Calculated properties

When delafossite ScCuO2 (#166) (at 4.5 GPa) is calculated with r2SCANh, the calculated direct gap Eg,dir is 3.300 eV. When ScCuO2 (3-layer polytype, R-3m) at ambient pressure is measured, the optical gap is 3.88 eV (powder, UV-vis absorption spectra).